DFT results

orthorhombic BiNaS2(010) surface [Fdd2], 8.8 Å thick film by DFT (r2SCAN) -> VBM depth below vacuum 5.2 eV
hexagonal Nb3CrS6 [P6_322], neutral antisite Cr on the Nb sublattice (site 2 of 2), 40-atom cell, chemical potentials of the pure elements by SevenNet-l3i5 (machine-learned potential) -> energy of formation 2.2 eV
rhombohedral B6P(0001) surface [R-3m], 7.9 Å thick film by PET-MAD-S 1.6+D3(BJ) (machine-learned potential) -> surface energy per unit area 3.4 J/m^2
tetragonal ordered Zr0.75Ti0.25O2 [I-42m] by SevenNet-0 (machine-learned potential) -> average volume per atom 11 Å³ per atom
orthorhombic AlCu2Ag [Cmmm], Pd substituting for Cu, 1 in every 16 substituted by DFT (PBE) -> average DOS within approximately ±0.4 eV of the Fermi level 0.290 states/eV per atom
tetrataenite (FeNi), (110) face, 3.5 Å thick film by RPBE -> net magnetization 1.8 Bohr magnetons per atom
WC-type NbN(11-20) surface, 8.9 Å thick film by DFT (PBEsol) -> average DOS within approximately ±0.2 eV of the Fermi level 0.571 states/eV per atom
orthorhombic NiCo8Nb2Ta [Pmm2] by DFT (LDA) (remark: doubtful) -> average DOS within approximately ±0.4 eV of the Fermi level 1.073 states/eV per atom, spin polarization near the Fermi level -5.07 %
AlB2-type MoB2(11-20) surface, 10.6 Å thick film by r2SCAN+rVV10 -> E_vac − E_F 5.4 eV
orthorhombic NiGe [Pnma], (001) surface, 11.5 Å film by r2SCAN+rVV10 -> E_vac − E_F 4.6 eV
monoclinic Al2GeSiO7(010) surface [Cm], 7.8 Å thick film by r2SCAN+D3(BJ)-ATM -> computed band gap 3.7 eV
hexagonal MoTaSe2Te2 [P-6m2], Bi substituting for Te, 1 in every 8 substituted by rev-vdW-DF2 -> lattice constant a 3.467 Å, c lattice constant 13.55 Å, doped-site bond distance d_avg, averaged over the 3 nearest neighbours 2.915 Å, relative change in volume per atom -0.242 %
B2CTe [R3m] by rev-vdW-DF2 -> average DOS within approximately ±0.2 eV of the Fermi level 0.209 states/eV per atom, Fermi velocity averaged over the Fermi surface 8.258 10⁵ m/s
trigonal GaIn2PAs2 [P3m1] by SevenNet-0 (machine-learned potential) -> G_VRH 21.55 GPa, VRH Young's modulus 56.51 GPa, elastic modulus C11 81.85 GPa, elastic modulus C12 35.28 GPa, elastic modulus C13 32.15 GPa, elastic modulus C33 86.01 GPa
zincblende GaSb [F-43m], Ge substituting for Sb, 1 in every 16 substituted by DFT (PBEsol) (remark: doubtful) -> ΔE_sub 0.3 eV
Ag3In2BiO6 [C2/m] by revPBE+D3(BJ) (remark: doubtful) -> m_h* (harmonic average over directions) 1.703 mₑ
orthorhombic TiGeSi(110) surface [F222], 4.2 Å thick film by PET-OMat-S (machine-learned potential) -> surface energy per unit area 1.7 J/m^2
orthorhombic TiW2HfO8(010) surface [Cmmm], 10.3 Å thick film by revPBE (remark: doubtful: it includes the strain energy of another functional's geometry) -> surface energy per unit area 0.8 J/m^2
tetragonal Ni2CoRuSi8 [P4/mmm], Al substituting for Ni, 1 in every 4 substituted by DFT (PBE) -> ΔE_sub 2.0 eV
NiFe2, (10-10) surface slab, roughly 10 Å in thickness, corresponding to a {211} face of the cubic parent by DFT (LDA) -> E_vac − E_F 4.6 eV
CdI2-type MgI2, nanosheet, 1-layer by PBE+D3(BJ) -> computed lowest direct bandgap 4.080 eV
monoclinic TaLuO4 [C2/m] by DFT (PBE) -> average volume per atom 15 Å³ per atom; vs measured: TaLuO4 (P2/c): volume = 11.92 Å³/atom (diffraction)
rocksalt YN [Fm-3m] by PET-MAD-S 1.6 (machine-learned potential) -> longitudinal wave speed c_L in a polycrystal 7.316 km/s, isotropic aggregate V_S 4.565 km/s, Debye temperature from elastic constants 610.3 K
rhombohedral CuIr(11-20) surface [R-3m], 5.3 Å thick film by DFT (PBEsol) -> computed band gap 0.0 eV